| compound | space group | system | functional | remark | result | measured |
|---|---|---|---|---|---|---|
| MoV3O8 | C2/m, no. 12 | - | r2SCAN | - | lattice parameter a 9.220 angstrom; b-axis length 5.766 angstrom; length of lattice vector c 4.604 angstrom; theoretical density 5.112 g/cm3; nearest-neighbor distance averaged over all atoms 1.933 angstrom; β (conventional cell) 90.74 degrees | - |
| SrRuO3 | I4/mcm, no. 140 | under biaxial strain of -1% in the (001) plane | r2SCAN | - | mean atomic volume 12 A^3/atom | unstrained SrRuO3 (Pnma): volume = 12.08 Å³/atom (diffraction) |
| Li4ClI3 | P3m1 | - | PBEsol+D3(BJ) | - | orientationally averaged effective hole mass (harmonic average) 1.075 m_e | - |
| baddeleyite-type TiO2 | P21/c, no. 14 | under biaxial strain of -1.6% in the (001) plane | PBEsol | - | mean atomic volume 9 A^3/atom | unstrained TiO2 (P21/c): volume = 8.68 Å³/atom (diffraction) |
| HfCr2Ni9 | I4/mmm, no. 139 | - | PBE | - | heat of formation -0.2 eV/atom | - |
| AlB2-type YB2 | P6/mmm, no. 191 | - | MACE-MPA-0 (machine-learned potential) | - | mean atomic volume 12 A^3/atom | volume = 11.98 Å³/atom (diffraction) |
| Co4GeSi3 | R3 | - | PBE | doubtful: it includes the strain energy of another functional's geometry | heat of formation -0.5 eV/atom | - |
| ordered Zn0.5Hg0.5Se0.5Te0.5 | P3m1, no. 156 | at the lattice parameters of CdHgSeTe | HSE06 | - | computed band gap 0.4 eV | - |
| CaCu2Bi2 | P-3m1, no. 164 | - | PBEsol | - | mean atomic volume 24 A^3/atom | - |
| K2IrMoO6 | P4/mmm, no. 123 | - | HSE06 | - | maximum site-projected spin moment 0.260 Bohr magnetons | - |
| moissanite-6H (SiC) | - | - | GW (G0W0@PBEsol) | - | computed band gap 2.9 eV | band gap = 3.02 eV (6-layer polytype, optical) |
| Li3TlTe3 | Pm-3m, no. 221 | under biaxial strain of +0.5% in the (111) plane | MACE-MPA-0 (machine-learned potential) | - | mean atomic volume 32 A^3/atom | - |
| ScLuAl2O6 | P21/c, no. 14 | - | PBEsol | - | mean atomic volume 11 A^3/atom | - |
| ordered Sc0.5In0.5N | P4/mmm, no. 123 | [100] axis strained uniaxially by -1% | PET-MAD-S 1.6 (machine-learned potential) | - | mean atomic volume 12 A^3/atom | - |
| LiPtAuGa | F-43m, no. 216 | - | PBEsol | - | electronic density of states near the Fermi level (within about 0.2 eV) 0.327 states/eV per atom; average band velocity magnitude at EF 10.12 10⁵ m/s; single-crystal elastic constant C11 126.7 GPa; single-crystal elastic constant C12 139.2 GPa; single-crystal elastic constant C44 42.61 GPa | - |
| orthorhombic ZnGeN2 | Pna21 | - | CHGNet 0.3.0+D3(BJ) (machine-learned potential) | - | mean atomic volume 11 A^3/atom | volume = 11.40 Å³/atom (diffraction) |